crystal  space group  system  method  result  experiment
MoSeTe  P-6m2  +0.75% uniaxial strain along [1-100]  PBE+D3(BJ)  softest optical mode frequency at q = 0 (negative if unstable) 31.08 cm-1  -
LiSbTe2  R-3m  -  PET-MAD-S 1.6 (machine-learned potential)  softest optical mode frequency at q = 0 (negative if unstable) 14.69 cm-1  -
hafnium titanium nitride HfTiN2  P4/mmm  -  PET-OMat-S (machine-learned potential)  softest optical mode frequency at q = 0 (negative if unstable) 195.9 cm-1  -
AuZnAl  F-43m  on the lattice of PtZnAl  MACE-MPA-0 (machine-learned potential)  softest optical mode frequency at q = 0 (negative if unstable) 171.9 cm-1  -
wurtzite SiC  -  at 5 GPa  PBEsol  softest optical mode frequency at q = 0 (negative if unstable) 252.4 cm-1; average high-frequency dielectric constant 7.073  SiC (P63mc) at ambient pressure: electronic permittivity = 6.51 (in the basal plane, long-wavelength limit of Cauchy fit to measured indices)
magnesium hydride MgH2  P42/mnm  at 16 GPa  PBE  softest optical mode frequency at q = 0 (negative if unstable) -304.9 cm-1  -
α-PbO  P4/nmm  -1.5% biaxial strain in the (001) plane, other dimensions held  PET-OMat-S+D3(BJ) (machine-learned potential)  softest optical mode frequency at q = 0 (negative if unstable) 80.88 cm-1  -
tantalum oxide Ta2O5  Pmmn  +0.75% biaxial strain in the (001) plane  PBEsol  softest optical mode frequency at q = 0 (negative if unstable) 11.32 cm-1  -